DFT results

At the GLLB-SC level, ordered Sc₀.₅In₀.₅N (Pna2₁) shows a calculated smallest valence-to-conduction band gap at the same k-point of 3.704 eV. According to HSEsol, ordered Sc₀.₇₅Al₀.₂₅N (P4/mmm) (+2.4% uniaxial strain along [110]) has a calculated smallest valence-to-conduction band gap at the same k-point of 1.016 eV. At the GGA-PBE level, barium lead tin oxide (BaPbSn₂O₆) (Amm2) (-0.5% biaxial strain in the (001) plane) shows a calculated smallest valence-to-conduction band gap at the same k-point of 1.719 eV. At the GGA-PBE level, Cu₃AuOS (R3m) (on the lattice of AgCu3OS) (remark: doubtful: the gap is so narrow that the bands may be crossed or inverted) shows a calculated smallest valence-to-conduction band gap at the same k-point of 0.097 eV. According to PW91, tin silicide (SnSi₅) (P31m) has a calculated smallest valence-to-conduction band gap at the same k-point of 0.425 eV. According to HSE, ScPb2SbO6 (Fm-3m) has a calculated smallest valence-to-conduction band gap at the same k-point of 3.885 eV. At the GGA-PBE level, lead lanthanum titanium oxide (PbLa₂TiO₆) (R3̄) (at 1.5 GPa) shows a calculated smallest valence-to-conduction band gap at the same k-point of 2.185 eV. At the HSE level, ZrHfSi₂O₈ (I4̄m2) shows a calculated smallest valence-to-conduction band gap at the same k-point of 7.038 eV. Experiment gives La2O3 (C-form, Ia-3) an optical gap of 5.6 eV (film, onset of strong absorption, UV absorption edge). At the HSE06@PBE level, lanthanum sesquioxide (La₂O₃) (P6/mmm) (+2% biaxial strain in the (0001) plane, other dimensions held) shows a calculated smallest valence-to-conduction band gap at the same k-point of 3.524 eV. Experimentally, unstrained NiF2 (P42/mnm) has a band gap of 9.0 eV. At the GGA-PBEsol level, rutile nickelous fluoride (+1.6% biaxial strain in the (001) plane) shows a calculated smallest valence-to-conduction band gap at the same k-point of 1.115 eV. At the HSE level, barium zirconium lead oxide (Ba₂ZrPbO₆) (Fm3̄m) shows a calculated smallest valence-to-conduction band gap at the same k-point of 3.405 eV. At the GW (G0W0 from LDA) level, scandium orthotantalate (ScTaO₄) (Cmmm) shows a calculated smallest valence-to-conduction band gap at the same k-point of 4.318 eV. According to rVV10, AsGa₂N₃ (Imm2) has a calculated smallest valence-to-conduction band gap at the same k-point of 0.376 eV. According to HSE06@PBE, K2TeOF4 (Cmcm) (at 4.5 GPa) has a calculated smallest valence-to-conduction band gap at the same k-point of 6.497 eV. At the HSE level, HfNiSi (F-43m) (-0.75% biaxial strain in the (001) plane) shows a calculated smallest valence-to-conduction band gap at the same k-point of 1.553 eV. According to PW91, lithium niobium oxide (Li₂Nb₄O₁₁) (C2/m) has a calculated smallest valence-to-conduction band gap at the same k-point of 2.669 eV. At the HSE level, beta1-ThK₂F₆ shows a calculated smallest valence-to-conduction band gap at the same k-point of 9.045 eV. According to HSE06@PBE, indium gallium aluminum oxide (In₂GaAlO₆) (R3) (+2.4% biaxial strain in the (0001) plane) has a calculated smallest valence-to-conduction band gap at the same k-point of 3.230 eV. Experiment gives unstrained CeO2 (cubic fluorite, Fm-3m) a smallest direct gap of 3.27 eV (powder, UV-vis absorption). According to DFT-LDA, ceria (CeO2) (Fm-3m) (-1% biaxial strain in the (111) plane) has a calculated smallest valence-to-conduction band gap at the same k-point of 2.046 eV. At the HSEsol level, rock-salt lanthanum mononitride shows a calculated smallest valence-to-conduction band gap at the same k-point of 0.733 eV. In the lab, AlN (F-43m) shows a smallest direct gap of 5.93 eV (film, spectroscopic ellipsometry). According to HSE06+D3(BJ), layered hexagonal aluminium nitride has a calculated smallest valence-to-conduction band gap at the same k-point of 4.722 eV. At the HSE06@PBE level, pyrargyrite Ag3SbS3 (R3c) shows a calculated smallest valence-to-conduction band gap at the same k-point of 1.847 eV. According to PBE0@PBE, indium gallium aluminum phosphide (In₂Ga₃AlP₆) (Cm) (-1.5% uniaxial strain along [010]) has a calculated smallest valence-to-conduction band gap at the same k-point of 2.704 eV. According to GLLB-SC, Zn2SSe (P3m1) has a calculated smallest valence-to-conduction band gap at the same k-point of 2.687 eV. According to HSE, a sheet of Bi3SbTe6 (-2.4% biaxial strain in its plane) has a calculated smallest valence-to-conduction band gap at the same k-point of 1.574 eV. Experimentally, GaSe (P63/mmc) has a smallest direct gap of 1.97 eV (powder, diffuse reflectance). At the GW (G0W0 from PBE) level, β-GaSe (P63/mmc) shows a calculated smallest valence-to-conduction band gap at the same k-point of 1.792 eV. According to GGA-PBEsol, indium aluminum oxide (InAlO₃) (R3c) has a calculated smallest valence-to-conduction band gap at the same k-point of 2.395 eV. Experimentally, Ba2CaWO6 (I4/m) has a band gap of 3.6 eV (powder, diffuse reflectance). At the HSE06@PBE level, Ba2CaWO6 (I4/m) shows a calculated smallest valence-to-conduction band gap at the same k-point of 4.661 eV. According to PBE+D3(BJ), CaZnO2 (C2/m) has a calculated smallest valence-to-conduction band gap at the same k-point of 3.018 eV. At the GGA-PBEsol level, scandium indium gallium selenide (ScInGa₂Se₆) (R3) shows a calculated smallest valence-to-conduction band gap at the same k-point of 0.625 eV. At the PBE0 level, ordered Ge₀.₅Si₀.₅O₂ (P2₁/c) shows a calculated smallest valence-to-conduction band gap at the same k-point of 5.365 eV. According to HSE06@PBE, Pb2HfSnO6 (I4mm) has a calculated smallest valence-to-conduction band gap at the same k-point of 3.799 eV.